Computed values

In the lab, MgO (rocksalt, Fm-3m) shows a highest zone-centre phonon of 396.5 cm⁻¹ (single crystal, 295 K, infrared reflectance). When MgO (space group Pm-3n) is calculated with DFT-LDA (remark: without LO-TO splitting), the highest optical phonon frequency at Γ is 712 cm^-1.
When Pb4SeSTe2 (space group P4/mmm) is calculated with PET-OMAD-S (machine-learned potential) (remark: without LO-TO splitting), the highest optical phonon frequency at Γ is 100 cm^-1.
When SnTiSr2O6 (space group Fm-3m) is calculated with DFT (PBEsol) (remark: without LO-TO splitting), the highest optical phonon frequency at Γ is 821 cm^-1.
When PtIr (space group R-3m) (-1.5% equibiaxial strain in (10-10)) is calculated with MACE-MPA-0 (machine-learned potential) (remark: without LO-TO splitting), the highest optical phonon frequency at Γ is 191 cm^-1.
Experimentally, InAs (P63mc) has a highest zone-centre phonon of 217.2 cm⁻¹ (nanostructure, 78 K, Raman scattering). We ran DFT-LDA on wurtzite InAs (space group P63mc) (+1.2% biaxial strain in the (11-20) plane) (remark: without LO-TO splitting) and found that its highest optical phonon frequency at Γ is 213 cm^-1.
When FeVC (space group P3m1) is calculated with SevenNet-0 (machine-learned potential) (remark: without LO-TO splitting), the highest optical phonon frequency at Γ is 531 cm^-1.
When TiZrBa2O6 (space group P4/mmm) is calculated with PET-MAD-S 1.6 (machine-learned potential) (remark: without LO-TO splitting), the highest optical phonon frequency at Γ is 688 cm^-1.
When RuCaBaO4 (space group I4mm) is calculated with MACE-MPA-0 (machine-learned potential) (remark: without LO-TO splitting), the highest optical phonon frequency at Γ is 578 cm^-1.